## B6O [R-3m]
PBEsol+D3(BJ) results
volume: 7.2 Å³ per atom
measured: volume = 7.37 Å³/atom (diffraction)